InGa<sub>3</sub>TeSe<sub>3</sub> [P3m1], +3% uniaxial strain along [11-20], other dimensions held / PET-OMat-S+D3(BJ) (machine-learned potential) (remark: without LO-TO splitting) / highest Γ-point phonon frequency 280 cm-1
fluorite-type LuH2 [Fm-3m], -3% biaxial strain in the (001) plane / WC / softest optical mode frequency at q = 0 (negative if unstable) 1046 cm-1
In<sub>2</sub>GaAlS<sub>6</sub> [R3] / r²SCAN / mean atomic volume 19.9 Å^3/atom
Ba<sub>4</sub>Bi<sub>3</sub> [I-43d], +0.75% biaxial strain in the (111) plane / PW91 (remark: doubtful) / electronic DOS in a window of about ±0.4 eV centered on the Fermi energy 0.611 states/eV per atom
Pb<sub>4</sub>SeTe<sub>3</sub> [R3m] / TPSS / hole effective mass (harmonic mean over directions) 0.458 m₀
HfZrTi2O8 [Pmmm], -2% biaxial strain in the (001) plane / GGA-PBE / calculated band gap 1.94 eV
HfPt<sub>7</sub>Si<sub>8</sub> [Pm] / MACE-MPA-0 (machine-learned potential) / softest optical mode frequency at q = 0 (negative if unstable) 31.83 cm-1
B1 RbBr / r²SCAN / ρ 3.303 g/cm^3 / nearest-neighbor distance averaged over all atoms 3.464 Å / cell parameter a 6.928 Å / avg. NN distance at the Rb site (6 neighbors) 3.464 Å [observed: density 3.36 g/cm³, a = 6.85 Å (rock-salt, 298 K)]
GeZrO<sub>3</sub> [I4/m] / r²SCAN+rVV10 / mean atomic volume 15.4 Å^3/atom
PbZrO2Se [P4/mmm] / MACE-MPA-0 (machine-learned potential) (remark: without LO-TO splitting) / highest Γ-point phonon frequency 359 cm-1
Mg2TiSiO6 [R3], -3.6% uniaxial strain along [0001], other dimensions held / GGA-PBEsol / nearest-neighbor distance averaged over all atoms 1.842 Å / shortest center-to-vertex distance in the Ti coordination polyhedron 1.877 Å / largest Ti–ligand distance in the first coordination shell 2.047 Å
Zn<sub>2</sub>SSe [P-4m2], +2% biaxial strain in the (001) plane / GGA-PBE / strain energy 3.957 meV/atom / ⟨σ<sub>∥</sub>⟩ (tension positive) 1.524 GPa
AlIn3O6 [Pm] / SevenNet-l3i5 (machine-learned potential) / mean atomic volume 12.8 Å^3/atom
MgCd<sub>3</sub>Zn<sub>2</sub>S<sub>6</sub> [P3m1], -1% biaxial strain in the (0001) plane / GGA-PBE / hole effective mass (harmonic mean over directions) 0.442 m₀ / strain energy 1.737 meV/atom / ⟨σ<sub>∥</sub>⟩ (tension positive) -1.032 GPa
In<sub>2</sub>GeSiO<sub>7</sub> [Cm], -0.75% biaxial strain in the (001) plane / LDA / electron effective mass 0.30 m₀
zinc-blende GaP [F-43m] / PBE+SOC (remark: doubtful) / electron effective mass 0.10 m₀ [observed: electron mass 0.25 m_e (n-type, cyclotron mass, B along [100], pulsed-field cyclotron resonance)]
Cu2ZnSiSe4 [I-4] / PET-OMat-S (machine-learned potential) / elastic modulus C<sub>44</sub> 40.65 GPa / VRH Poisson's ratio 0.298 / polycrystalline longitudinal elastic wave velocity v<sub>l</sub> 4.462 km/s / isotropic aggregate V<sub>S</sub> 2.393 km/s / θ<sub>D</sub> from elastic constants 284.8 K
Ga<sub>3</sub>AlS<sub>6</sub> [R3] / r²SCAN / mean atomic volume 17.9 Å^3/atom
Hg<sub>3</sub>SeTe<sub>2</sub> [P-3m1] / AM05 / formation energy per atom -0.23 eV/atom
WMoSe<sub>4</sub> [Pmma], +2% biaxial strain in the (100) plane / PBE+D3(BJ) / largest W–ligand distance in the first coordination shell 2.545 Å / lattice strain Δd/d<sub>0</sub> of the (100) planes -0.766 %
WMoS2Se2 [Cm], +1.5% biaxial strain in the (100) plane, other dimensions held / r²SCAN+D3(BJ) (remark: doubtful) / electron effective mass 0.60 m₀
Ta3Mo [P4/mmm], -2.25% biaxial strain in the (001) plane / GGA-PBE / electronic DOS in a window of about ±0.2 eV centered on the Fermi energy 1.053 states/eV per atom
Bi-IV [Cmce], +0.5% biaxial strain in the (100) plane / GGA-PBEsol / largest Bi–ligand distance in the first coordination shell 3.687 Å / lattice strain Δd/d<sub>0</sub> of the (100) planes -0.608 %
K<sub>3</sub>TaO<sub>8</sub> [I-42m], +0.75% biaxial strain in the (001) plane / GGA-PBEsol (remark: without LO-TO splitting) / highest Γ-point phonon frequency 899 cm-1 [observed: unstrained K3TaO8 (I-42m): highest zone-centre phonon 833 cm⁻¹ (powder, room-temperature Raman)]